According to r²SCAN, SrCdF4 (Cmc2_1) (remark: doubtful) has an orientationally averaged effective hole mass (harmonic average) of 3.075 m_0. According to HSE06, rutile-type ZrO2 (P4_2/mnm) ((001) plane strained biaxially by +3%) has a calculated electronic band gap of 5.00 eV. Experiment gives unstrained ZrO2 (phase not stated) a band gap of 5.8 eV. At the HSE06 level, Rb2BeO2 (Ibam) shows a calculated minimum direct energy gap of 3.533 eV, an orientationally averaged effective hole mass (harmonic average) of 2.686 m_0, a G_Hill of 12.36 GPa, a polycrystalline Young's modulus (Hill) of 31.52 GPa, a Poisson's ratio (Hill) of 0.275 and a vL (polycrystal) of 3.157 km/s. At the r²SCAN level, NiSn3Pb (C2221) shows a density of 8.381 g/cm3, an average nearest-neighbor distance of 2.712 Å, a unit-cell edge length a of 6.288 Å, a b-axis lattice constant of 12.46 Å, a c of 6.292 Å and an average distance from Sn to its 8 nearest neighbors of 3.024 Å. At the r2SCAN+D3(BJ) level, Ba2SH2 (P-3m1) shows a lowest zone-center optical phonon frequency (negative if imaginary) of 72.71 cm^-1, a ⟨ε∞⟩ of 3.900, a n∞ (orientational average) of 1.975 and a birefringence (ne − no) of 0.007. At the HISS level, V8Pd (I4/mmm) (at 4.5 gigapascals) shows a calculated electronic band gap of 0.00 eV. According to HSE06, BeO (F-43m) ((110) plane strained biaxially by +2%) has a calculated electronic band gap of 8.49 eV. In the lab, unstrained BeO (wurtzite, P63mc) shows a band gap of 10.6 eV. According to PBEsol, MgCd2ZnO4 (P3m1) has an elastic constant C44 of 19.64 GPa, a Poisson's ratio (Hill) of 0.395, a vL (polycrystal) of 5.076 km/s, a S-wave velocity of the polycrystalline material of 2.112 km/s and a θD^el of 295.9 K. At the r2SCAN+rVV10 level, BaZrN2 (R-3m) (remark: doubtful: it includes the strain energy of another functional's geometry) shows a relative energy E_rel (reference: P4/nmm structure) of 165.7 meV/atom. According to MACE-MPA-0 (machine-learned potential), NiSn4 (I4/mmm) ((001) plane strained biaxially by -2.4%) has a V/N of 23.4 Å^3/atom. At the PBEsol level, Cu2SiS3 (Cmc2_1) shows a lowest zone-center optical phonon frequency (negative if imaginary) of 67.45 cm^-1, a ⟨ε∞⟩ of 9.137 and a n∞ (orientational average) of 3.023. At the r2SCAN+SOC level, Ta3ZrC4 (Pmmm) shows an electronic density of states near the Fermi level (within about 0.2 eV) of 0.309 states/eV per atom.